Simulation summary

Compound & Symmetry & Method & Remark & Result & expt. \\
\hline
Li$_2$NiTcO$_4$ & No. 13 & r²SCAN+U & - & maximum magnetic moment on an individual atom 1.67 μB; saturation magnetization 0.00 T; ferromagnetic stabilization energy relative to the lowest competing magnetic order -33.2 meV per magnetic atom & - \\
Li$_3$CrO$_4$ (lithium chromate(V)) & No. 215 & r²SCAN+U & - & maximum magnetic moment on an individual atom 0.74 μB; saturation magnetization 0.00 T; ferromagnetic stabilization energy relative to the lowest competing magnetic order -1 meV per magnetic atom & - \\
LaTe & Pm-3m & PBE & - & maximum magnetic moment on an individual atom 0.25 μB; saturation magnetization 0.09 T; absolute spin polarisation at the Fermi level 9 %; ferromagnetic stabilization energy relative to the lowest competing magnetic order 6 meV per magnetic atom & - \\
Nb$_2$Co$_3$Ni & No. 194 & r2SCAN & - & maximum magnetic moment on an individual atom 1.79 μB; saturation magnetization 0.96 T; absolute spin polarisation at the Fermi level 5 %; ferromagnetic stabilization energy relative to the lowest competing magnetic order 26 meV per magnetic atom & - \\
LiNiCrF$_6$ & No. 146 & r2SCAN & - & maximum magnetic moment on an individual atom 2.39 μB; saturation magnetization 0.00 T; ferromagnetic stabilization energy relative to the lowest competing magnetic order -9.5 meV per magnetic atom & - \\
Ca$_2$VCo$_2$Ge$_5$ & No. 72 & r2SCAN & - & maximum magnetic moment on an individual atom 1.66 μB; saturation magnetization 0.00 T; absolute spin polarisation at the Fermi level 0.0 %; ferromagnetic stabilization energy relative to the lowest competing magnetic order -84 meV per magnetic atom & - \\
spinel mercury chromium selenide & - & HSE06 & - & maximum magnetic moment on an individual atom 3.03 μB; saturation magnetization 0.44 T; ferromagnetic stabilization energy relative to the lowest competing magnetic order 16 meV per magnetic atom & ordered moment 3 μB (for Cr, 2 K, saturation magnetization per Cr ion), saturation moment per atom 0.771 μB (spinel, 4 K) \\
LaAc$_3$Fe$_4$O$_{12}$ & No. 229 & r²SCAN+U & - & maximum magnetic moment on an individual atom 3.89 μB; saturation magnetization 0.00 T; ferromagnetic stabilization energy relative to the lowest competing magnetic order -316 meV per magnetic atom & - \\
Sr3Mn3W2O12 & P1 & r²SCAN+U & - & maximum magnetic moment on an individual atom 4.23 μB; saturation magnetization 0.00 T; ferromagnetic stabilization energy relative to the lowest competing magnetic order -11 meV per magnetic atom & - \\
BaLaMn$_2$O$_6$ & No. 148 & r2SCAN & - & maximum magnetic moment on an individual atom 3.75 μB; saturation magnetization 0.37 T; ferromagnetic stabilization energy relative to the lowest competing magnetic order -37 meV per magnetic atom & BaLaMn2O6 (A-site ordered perovskite, tetragonal, P4/mmm): saturation moment per atom 0.6 μB (in 5 T field, magnetization) \\
Gd2Ru5Ga9 & I4/mmm & r2SCAN & - & maximum magnetic moment on an individual atom 7.07 μB; saturation magnetization 0.00 T; absolute spin polarisation at the Fermi level 0.0 %; ferromagnetic stabilization energy relative to the lowest competing magnetic order -10 meV per magnetic atom & - \\
FeMoBr$_6$ & No. 162 & r²SCAN+U & - & maximum magnetic moment on an individual atom 3.98 μB; saturation magnetization 0.00 T & - \\
Li$_4$Cr$_2$ReO$_7$ & No. 1 & r²SCAN+rVV10 & - & maximum magnetic moment on an individual atom 2.32 μB; saturation magnetization 0.29 T; ferromagnetic stabilization energy relative to the lowest competing magnetic order -157 meV per magnetic atom & - \\
Cu5O8 & I-4m2 & r2SCAN & - & maximum magnetic moment on an individual atom 0.71 μB; saturation magnetization 0.00 T; absolute spin polarisation at the Fermi level 0.0 % & - \\
β-caesium chromium triiodide & - & PBE & - & maximum magnetic moment on an individual atom 3.59 μB; saturation magnetization 0.00 T; ferromagnetic stabilization energy relative to the lowest competing magnetic order -17 meV per magnetic atom & ordered moment 3.16 μB (β, for Cr, 1.2 K, neutron diffraction) \\
YMn2GeC & Cmcm & r2SCAN & - & maximum magnetic moment on an individual atom 2.50 μB; saturation magnetization 0.00 T; absolute spin polarisation at the Fermi level 0.0 %; ferromagnetic stabilization energy relative to the lowest competing magnetic order -86 meV per magnetic atom & - \\
Np$_2$Zr$_3$Si$_4$ & No. 14 & r2SCAN & - & maximum magnetic moment on an individual atom 3.63 μB; saturation magnetization 0.00 T; absolute spin polarisation at the Fermi level 0.0 %; ferromagnetic stabilization energy relative to the lowest competing magnetic order -5 meV per magnetic atom & - \\
double perovskite Ba$_2$NiMoO$_6$ & - & r²SCAN+rVV10 & - & maximum magnetic moment on an individual atom 1.66 μB; saturation magnetization 0.00 T; ferromagnetic stabilization energy relative to the lowest competing magnetic order -28 meV per magnetic atom & ordered moment 2.04 μB (for Ni, by neutron diffraction, on a powder) \\
EuGd2O4 & Cmcm & PBE & - & maximum magnetic moment on an individual atom 6.75 μB; saturation magnetization 0.00 T; absolute spin polarisation at the Fermi level 0.0 % & EuGd2O4 (Pnma): saturation moment per atom 3 μB (powder, in a saturating field, DC magnetization down to 2 K) \\
YMnC & P42/nnm & r2SCAN & - & maximum magnetic moment on an individual atom 2.89 μB; saturation magnetization 0.00 T; absolute spin polarisation at the Fermi level 0.0 %; ferromagnetic stabilization energy relative to the lowest competing magnetic order -111 meV per magnetic atom & - \\
PbFCl-type UOCl & - & r²SCAN+U & - & maximum magnetic moment on an individual atom 2.39 μB; saturation magnetization 0.00 T; ferromagnetic stabilization energy relative to the lowest competing magnetic order -14 meV per magnetic atom & - \\
NiFe2TcO6 & R3 & r²SCAN+U & - & maximum magnetic moment on an individual atom 3.91 μB; saturation magnetization 0.11 T; ferromagnetic stabilization energy relative to the lowest competing magnetic order -218 meV per magnetic atom & - \\
YThBi & P4/nmm & r²SCAN+rVV10 & the magnetic order is undecided & maximum magnetic moment on an individual atom 0.26 μB; saturation magnetization 0.00 T; absolute spin polarisation at the Fermi level 0.0 %; ferromagnetic stabilization energy relative to the lowest competing magnetic order -2 meV per magnetic atom & - \\
Gd2UO4N & R3m & r2SCAN & the magnetic order is undecided & maximum magnetic moment on an individual atom 6.84 μB; saturation magnetization 0.00 T; ferromagnetic stabilization energy relative to the lowest competing magnetic order -10 meV per magnetic atom & - \\